Simulation summary

Formula & Symmetry & Theory & Result & measured \\
\hline
Sc$_4$As$_3$S & Pm$\bar{3}$m, No. 221 & r²SCAN & ρ 4.57 g cm⁻³; decomposition energy (negative if stable) 4 meV/atom; atomisation energy per atom 5.21 eV/atom; D(E$_F$) 0.24 per eV per atom & - \\
Ir2CrTiB2 & P-62m & r²SCAN & shear modulus G 158 GPa; modulus of elasticity 396 GPa & - \\
BaY$_2$Te$_4$ & Pnma, No. 62 & HSE & calculated band gap 1.41 eV & - \\
BaIn2P2 & P21/m & HSE & calculated band gap 0.92 eV & - \\
strontium lutetium oxide & Cmcm, No. 63 & r²SCAN & maximum directional lattice thermal conductivity at room temperature from the Boltzmann transport equation with r2SCAN 12.49 W/m-K & - \\
hexagonal zinc indium sulfide & P$\bar{3}$m1, No. 164 & HSE06+D3 & calculated band gap 1.03 eV & ZnIn2S4 (hexagonal, P63mc): band gap 2.5 eV (powder, 300 K, UV-Vis diffuse reflectance) \\
Li$_2$Cd$_5$ & C2/c, No. 15 & r²SCAN & formation enthalpy -0.19 eV/atom & - \\
Ni$_8$Ge & I4/mmm, No. 139 & r2SCAN+rVV10 & largest atomic magnetic moment 0.62 μB; magnetization 0.50 T; Fermi-level spin polarization magnitude 50 %; ferromagnetic stabilization energy relative to the lowest competing magnetic order 26 meV per magnetic atom & - \\